First-principles data

Task: estimate the PBE+D3 result for the (100) face of MgCd4SSe4 in #44 (8.5 Å film).
Answer: ionisation energy 5.7 eV

Q: What does SevenNet-0 (machine-learned potential) give for hafnium zirconium oxide (HfZrO4) in #88?
A: The mixing energy relative to HfO2 and ZrO2 in the P42/nmc structure is -1.414 meV/atom.

Experimentally, LaAlO3 (R-3c) has a volume of 10.85 Å³/atom (diffraction).
Q: What does LAK give for rhombohedral LaAlO3?
A: The volume is 11 Å^3/atom.

Task: estimate the DFT-r2SCAN result for indium gallium antimonide (In2Ga3Sb5) in #1.
Answer: computed HOMO-LUMO gap 0.000 eV

Q: What does revPBE+D3(BJ) give for the (110) face of antifluorite Na2Te (15.5 Å film)?
A: The electron affinity χ is 2.4 eV.

Task: estimate the DFT-PBE result for SnGe in F-43m.
Answer: E_f 0.0 eV atom⁻¹

Task: estimate the DFT-HSE06 result for the (010) face of indium gallium aluminum phosphide (In2Ga2AlP5) in #44 (7.9 Å film).
Answer: computed band gap 1.8 eV

Task: estimate the DFT-r2SCAN result for the (010) face of niobium tungsten vanadium oxide (Nb2WVO8) in #35 (6.8 Å film) (remark: not the ground state; doubtful: it includes the strain energy of another functional's geometry).
Answer: surface energy σ 1.1 J/m²

Q: What does DFT-PBEsol give for Cr in #229?
A: The density of states within about 0.2 eV of the Fermi energy is 0.688 states/eV per atom and the average Fermi velocity is 5.404 10⁵ m/s.

Task: estimate the DFT-PBEsol result for vanadium tin molybdenum oxide (VSn2MoO8) in #44.
Answer: total magnetic moment per atom 0.2 Bohr magnetons per atom

Task: estimate the PBE+D3(BJ) result for TaWS3Te in #156.
Answer: C33 77.47 GPa and C44 13.33 GPa

Q: What does PET-OMat-S (machine-learned potential) give for Hf2GeSi3N8 in #6 (remark: doubtful: the cell and its end members may not have kept one structure)?
A: The mixing energy relative to Ge3Si3N8 and Hf3Si3N8 in the Pm structure is -9.188 meV/atom.

Task: estimate the DFT-PBEsol result for the (110) face of intermetallic NaBi in #123 (7.2 Å film).
Answer: surface energy σ 0.5 J/m²

When Al (phase not stated) is measured, the density is 2.7 g/cm³ (4.2 K, 99.7% purity).
Q: What does DFT-r2SCAN give for dhcp Al in P63/mmc?
A: The cell length a is 2.809 Å, the length of lattice vector c is 9.314 Å, the density is 2.817 g/cm³, the average distance from each atom to its closest neighbor is 2.809 Å and the smallest interatomic separation is 2.809 Å.

Q: What does DFT-PBE give for the (11-20) surface of Sc2O3 in R3m (10.2 Å film)?
A: The ionisation energy is 5.2 eV.

Task: estimate the DFT-PBE result for the (110) surface of IrSbS in Pmn21 (12.1 Å film).
Answer: ionisation energy 4.9 eV

Q: What does DFT-PBEsol give for the (10-10) face of hafnium molybdenum phosphide (HfMoP) in #189 (6.0 Å film) (remark: doubtful: the k-mesh, or the interpolation on it, may be too coarse)?
A: The density of states within about 0.2 eV of the Fermi energy is 0.632 states/eV per atom.

Task: estimate the SCC-DFTB (tight binding) result for the (11-20) face of Ag in #166 (5.7 Å film).
Answer: density of states within about 0.2 eV of the Fermi energy 0.338 states/eV per atom

Q: What does DFT-PBE give for zirconium aluminum nitride (ZrAlN2) in #164?
A: The volume is 11 Å^3/atom.

Task: estimate the WC result for a neutral O interstitial in Sn2GeSi in #156 (32-atom cell, from the pure elements) (remark: doubtful: it includes the strain energy of another functional's geometry).
Answer: E_form -2.1 eV

Q: What does DFT-r2SCAN give for Ge substituting for In in InBi in P4/nmm (25% Ge)?
A: The density of states within about 0.4 eV of the Fermi energy is 0.335 states/eV per atom.

Q: What does PBE+D3(BJ) give for Sc4COCl4 in P2/m?
A: The cell length a is 5.843 Å, the unit-cell parameter b is 3.369 Å, the length of lattice vector c is 8.790 Å, the density is 3.356 g/cm³, the average distance from each atom to its closest neighbor is 2.383 Å and the conventional-cell β is 90.04 degrees.

In the lab, Ni2B (I4/mcm) shows a volume of 8.82 Å³/atom (diffraction).
Q: What does DFT-PBEsol give for Ni2B in I4/mcm?
A: The volume is 8 Å^3/atom.

Task: estimate the DFT-r2SCAN result for the (101) surface of tetragonal LaOCl in P4/nmm (14.2 Å film).
Answer: electron affinity χ 1.9 eV